* cubic Ca3SnTe4 (#221): PET-MAD-S 1.6 (machine-learned potential) B0 41 GPa
* hexagonal Ru3Ga (#194), neutral gallium-on-ruthenium antisite (GaRu), 24-site supercell: PBEsol electronic density of states near the Fermi level (within about 0.4 eV) 1.258 states/eV per atom
* Ru2GeSi (P21): PBEsol formation energy per atom -0.49 eV per atom
* Au (Fm-3m), (111) surface, 9.3 Å film: PBE+SOC work function 5.07 eV; vs experiment: work function = 5.31 eV ((111) face)
* rhombohedral GeSi9 (#160), magnesium dopant on a silicon site (MgSi) (site 4 of 9), 1 out of 36: r²SCAN (remark: doubtful) total spin magnetic moment of the cell 0.148 μB, maximum site-projected spin moment 0.020 μB
* NaNO2 (Imm2), (110) surface, 12.1 Å film: r²SCAN ⟨dNN⟩ 1.548 Å, slab thickness d between the centres of the outermost atoms 9.824 Å, closest atom–atom distance 1.257 Å
* 10H-lead diiodide, 2D sheet, 3L: PBE+D3(BJ) calculated minimum direct energy gap 2.333 eV; vs experiment: PbI2 (R-3m): band gap = 2.8 eV (film, 2 layers, scanning tunnelling spectroscopy)
* BiSb3Te6, sheet: PBEsol+D3(BJ) EA 4.34 eV